When H4NF (P63mc) is measured, the volume is 10.17 Å³/atom (diffraction). MACE-MPA-0 (machine-learned potential) gives H$_4$NF (P6$_3$mc, no. 186) a volume of 10.2 Å³/atom.

DFT-PBEsol gives the (10-10) Hf$_3$As$_2$S$_3$ surface (P-62m, no. 189) (18.5 Å thin film) a mean nearest-neighbour (NN) spacing of 2.499 Å, a film thickness (nucleus to nucleus) of 16.67 Å and a shortest interatomic distance of 2.282 Å.

DFT-PBEsol gives the (010) AgCuAl surface (Imm2, no. 44) (7.9 Å thin film) a surface energy γ of 1.50 J m⁻².

DFT-PBEsol predicts that a (110) film of indium monoantimonide (InSb) (around 9 angstroms thick, outermost antimony swapped out for nitrogen) has a vacuum work function of 4.75 eV.

DFT-r2SCAN gives the (010) W$_2$MoGeSi$_5$ surface (Cm, no. 8) (4.6 Å thin film) a mean nearest-neighbour (NN) spacing of 2.532 Å, a film thickness (nucleus to nucleus) of 3.192 Å and a shortest interatomic distance of 2.450 Å.

DFT-PBEsol gives the (100) TaWO$_4$ surface (Cmmm, no. 65) (7.0 Å thin film) an electronic density of states near the Fermi level (within about 0.2 eV) of 0.640 states/eV per atom.

PET-OMat-S+D3(BJ) (machine-learned potential) gives a sheet of BiSb$_3$Te$_6$ a heat of formation of -0.07 eV/atom.

DFT-PBE predicts that the (11-20) surface of scandium orthoaluminate (ScAlO$_3$) (R3c, no. 161) (10.1 Å thin film) has an ionization energy of 6.61 eV.

DFT-PBEsol predicts that AuCuSn$_2$ (P-3m1, no. 164) has a volume of 20.3 Å³/atom.

revPBE+D3(BJ) gives the (10-10) In$_6$SbAs$_2$P$_3$ surface (P31m, no. 157) (13.0 Å thin film) an ionization energy of 4.76 eV.

PET-OMat-S (machine-learned potential) predicts that a neutral N monovacancy (V$_{\mathrm{N}}$) (site 1 of 2) in phenacite-type trigermanium tetranitride (supercell of 28 atoms, under germanium-rich conditions) has a ΔE$_f$ of 2.19 eV.

revPBE predicts that the (11-20) ordered Cd$_{0.5}$Hg$_{0.5}$Se surface (P3m1, no. 156) (4.3 Å thin film) has an ionization energy of 5.58 eV.

DFT-r2SCAN predicts that a neutral Ni monovacancy (V$_{\mathrm{Ni}}$) (site 1 of 6) in Pt$_2$Ni$_6$GeSi$_3$ (Pm, no. 6) (24-site supercell, all Δμ = 0 relative to the elemental phases) (remark: doubtful: it includes the strain energy of another functional's geometry) has a ΔE$_f$ of 0.76 eV.

DFT-PBE gives a neutral N antisite on the Al site (N$_{\mathrm{Al}}$) in ordered Ga$_{0.5}$Al$_{0.5}$N (P3m1, no. 156) (36-site supercell, all Δμ = 0 relative to the elemental phases) (remark: doubtful: it includes the strain energy of another functional's geometry) a ΔE$_f$ of 8.93 eV.

LAK gives AlBN2 (P3m1) a calculated E$_g$^dir of 5.956 eV.

Experimentally, SiO2 (amorphous) has a mean surface energy of 0.259 J/m² (296 K, heat of solution). MACE-MPA-0 (machine-learned potential) gives the (001) surface of stishovite (SiO2) (P42/mnm) (5.4 Å film) a surface energy γ of 0.68 J m⁻².

Measurements on undoped SnO2 (rutile, P42/mnm) find a band gap of 3.8 eV (powder, UV-vis-NIR diffuse reflectance). HSE06@PBE predicts that a Si atom occupying a Sn lattice site (Si$_{\mathrm{Sn}}$) in tetragonal rutile tin(IV) oxide (1 out of 8) has a calculated widest band gap in the vicinity of the Fermi level of 2.614 eV and a calculated electronic gap between occupied and empty levels of 2.614 eV.

DFT-PBE gives ordered Al$_{0.75}$In$_{0.25}$ (I4/mmm, no. 139) (remark: doubtful: it includes the strain energy of another functional's geometry) a mixing enthalpy (reference states: In and Al, both in space group I4/mmm) of 157.1 meV atom⁻¹.

AM05 gives an Al atom occupying an In lattice site (Al$_{\mathrm{In}}$) in Na$_3$AgIn$_2$ (Fd-3m, no. 227) (1 out of 8) (remark: doubtful) an electronic density of states near the Fermi level (within about 0.4 eV) of 0.340 states/eV per atom.

DFT-r2SCAN predicts that the (100) B$_3$Al$_2$As$_5$ surface (C2, no. 5) (16.5 Å thin film) has a calculated bandgap of 1.10 eV.

PW91 predicts that PbSi$_3$C$_2$Ge$_2$ (Pm, no. 6) has a calculated bandgap of 0.00 eV.

DFT (LDA) gives the (110) surface of CoNiSi2 (Pmm2) (8.7 Å film) (remark: doubtful: it includes the strain energy of another functional's geometry) a surface energy γ of 1.67 J m⁻².

DFT-r2SCAN gives a Co atom occupying a Fe lattice site (Co$_{\mathrm{Fe}}$) in LiFeP (P4/nmm, no. 129) (1 out of 8) a unit-cell parameter a of 3.671 Å, a c-axis lattice parameter of 5.829 Å, an average distance from the dopant site to its 4 nearest neighbors of 2.200 Å and a relative change in volume per atom of -0.279 %.

DFT-r2SCAN gives a Cl atom occupying a Se lattice site (Cl$_{\mathrm{Se}}$) (next to 1 Pt and 2 Zr) in a sheet of ZrPtS$_2$Se$_2$ (8.33% Cl doping) a vertical height h between the lowest and highest atoms of 3.741 Å, an average distance from the dopant site to its 3 nearest neighbors of 2.827 Å and a change in the in-plane area per atom of -1.719 %.